Simulation summary

crystal & symmetry & system & theory & remark & result & expt. \\
\hline
CdSe & Cmc21 & neutral Cd interstitial, under -0.8% of biaxial strain in the (11-20) plane, 32-atom cell, Cd-rich & PBE & doubtful: it includes the strain energy of another functional's geometry & defect formation energy 2.11 eV & - \\
CsK$_2$RbI$_2$Br$_2$ & I$\bar{4}$m2 & - & PBE & - & polycrystalline transverse sound velocity 1.304 km s⁻¹; θ$_D$ from elastic constants 119.2 K & - \\
molybdenite (MoS$_2$) & P6$_3$/mmc & neutral sulfur-on-molybdenum antisite defect (S$_{Mo}$), in-plane strain: +1% biaxial, plane: (0001), cell size: 24 atoms, μ_Mo at the Mo-rich limit & PBE+D3(BJ) & - & defect formation energy 7.23 eV & - \\
α-AgF$_2$ & Pbca & 2D form, number of layers: 1 & PBE+D3(BJ) & - & D(E) averaged from about 0.2 eV below to about 0.2 eV above E$_F$ 0.860 states/eV per atom & - \\
AgBiPCl & - & S substituting for P in a sheet, under +1% of biaxial strain in its plane, 25% S & LAK & doubtful & electron affinity χ 3.73 eV & - \\
Hf3S2Se3Te & P3m1 & - & rev-vdW-DF2 & doubtful & D(E) averaged from about 0.4 eV below to about 0.4 eV above E$_F$ 0.144 states/eV per atom & - \\
GaAlP$_2$ & P$\bar{4}$m2 & - & r2SCAN & - & a 3.867 Å; c 5.463 Å; ρ 3.225 g/cm³; average nearest-neighbor distance ⟨d$_{NN}$⟩ 2.367 Å; mean nearest-neighbour (NN) distance of phosphorus for a coordination number of 4 2.367 Å & - \\
In$_2$AlP$_3$ & Cc & - & PBEsol & - & V/N 23.6 Å^3/atom & - \\
wurtzite AlN & P63mc & (10-10) surface, 8.1 Å film & HSE06@PBE & - & valence band maximum below the vacuum level 6.53 eV & AlN (P63mc): ionisation energy = 9.5 eV (air-exposed epitaxial film, unchanged after sputter and anneal, synchrotron ARUPS) \\
NiPdSi (110) surface & F$\bar{4}$3m & 3.9 Å slab & PBEsol & - & electron work function 5.02 eV & - \\
Zn & - & (10$\bar{1}$0)-cut slab, approximately 12 Å thick, with Ga on the outermost Zn sites & PBE & - & D(E) averaged from about 0.2 eV below to about 0.2 eV above E$_F$ 0.357 states/eV per atom & - \\
YCl & R-3m & sheet, 1 layer & r2SCAN+rVV10 & doubtful: it includes the strain energy of another functional's geometry & heat of formation -1.71 eV per atom & - \\
ZrSnS$_4$ & P2/m & - & r2SCAN+D3(BJ) & - & a 5.896 Å; lattice parameter b 3.653 Å; c 6.411 Å; ρ 4.068 g/cm³; average nearest-neighbor distance ⟨d$_{NN}$⟩ 2.553 Å; conventional unit cell angle β 91.54 degrees & - \\
Ti2GeO6 & C2 & - & SevenNet-0 (machine-learned potential) & - & V/N 18.4 Å^3/atom & - \\
MnCoPd2 & Pmmm & - & PBE & - & D(E) averaged from about 0.2 eV below to about 0.2 eV above E$_F$ 0.834 states/eV per atom; mean Fermi velocity ⟨v$_F$⟩ 3.036 10⁵ m/s; spin polarization around the Fermi energy -64.28 %; maximum spin magnetic moment on a single atom 3.747 Bohr magnetons & - \\
rhombohedral MgSiTe3 & R3m, No. 160 & - & r2SCAN & doubtful: it includes the strain energy of another functional's geometry & heat of formation -0.22 eV per atom & - \\
CuInSe$_2$ & Pmn2$_1$ & - & PET-MAD-S 1.6 (machine-learned potential) & - & V/N 24.6 Å^3/atom & CuInSe2 (I-42d): volume = 24.26 Å³/atom (diffraction) \\
BeGePAs (11$\bar{2}$0) surface & R3m & 9.5 Å slab & PBE & - & average nearest-neighbor distance ⟨d$_{NN}$⟩ 2.234 Å; geometric slab thickness excluding atomic radii 8.190 Å; minimum nearest-neighbour distance 2.153 Å & - \\
monoclinic ZrO2 & P21/c & Nb substituting for Zr, 12.5% Nb & LDA & - & calculated largest E$_g$ near the Fermi energy 3.061 eV; calculated occupied-unoccupied gap 0.000 eV & undoped ZrO2 (monoclinic, P21/c): band gap = 5.83 eV (direct) \\
BiSb$_3$S$_2$Te$_4$ & Cm & - & r2SCAN+D4 & - & calculated occupied-unoccupied gap 0.036 eV & - \\
WSiC$_2$ & P3m1 & neutral tungsten vacancy (V$_{W}$) (site 1 of 2), -0.5% biaxial strain in the (0001) plane of the ordered structure, 32-atom supercell, referenced to the pure elements & PBE & doubtful: it includes the strain energy of another functional's geometry & defect formation energy 3.16 eV & - \\
TiVSi$_4$ & Amm2 & - & LDA & - & a 3.520 Å; lattice parameter b 3.422 Å; c 12.94 Å; ρ 4.501 g/cm³; average nearest-neighbor distance ⟨d$_{NN}$⟩ 2.445 Å; minimum nearest-neighbour distance 2.364 Å & - \\
C54 TiSi$_2$ (001) surface & Fddd & 8.6 Å slab & LDA & - & specific surface energy 2.34 J/m^2 & - \\
CaAg & Cmcm & neutral silver vacancy (V$_{Ag}$), 24-atom supercell & PBE & - & D(E) averaged from about 0.4 eV below to about 0.4 eV above E$_F$ 0.586 states/eV per atom & - \\
TiTaAl$_4$ (010) surface & Amm2 & 9.7 Å slab & PBEsol & - & specific surface energy 1.96 J/m^2 & - \\
SrCa$_3$As$_2$H$_2$ & Fmmm & - & MACE-MPA-0 (machine-learned potential) & - & heat of formation -0.89 eV per atom & - \\
Zn3CdTe4 & Pm-3m & - & r2SCAN & doubtful: the cell and its end members may not have kept one structure & enthalpy of mixing ΔH$_{mix}$ from the Fm$\bar{3}$m end members CdTe and ZnTe 28.95 meV per atom & - \\
tetragonal chalcocite (Cu$_2$S) & - & phosphorus on the sulfur site (P$_{S}$), dopant: P, 12.5% & r2SCAN & - & a 4.060 Å; c 10.60 Å; doped-site bond distance d$_{avg}$, averaged over the 6 nearest neighbours 2.269 Å; relative change in volume per atom 0.026 % & - \\
Ca$_2$O$_6$SSe & Pmn2$_1$, orthorhombic & - & MACE-MPA-0 (machine-learned potential) & - & B$_0$ 63 GPa & - \\
Hg$_2$Zn$_3$SeTe$_4$ (010) surface & Imm2 & 6.5 Å slab & LDA & - & calculated smallest direct gap 0.718 eV & - \\
Ni$_2$Cu$_3$ (001) surface & C2/m & 4.0 Å slab & r2SCAN & doubtful: it includes the strain energy of another functional's geometry & specific surface energy 2.46 J/m^2 & - \\
CaF$_2$ (010) surface & Pnma & 5.3 Å slab & PBEsol & - & calculated VBM–CBM gap 6.94 eV & bulk CaF2 (Fm-3m): band gap = 12.2 eV \\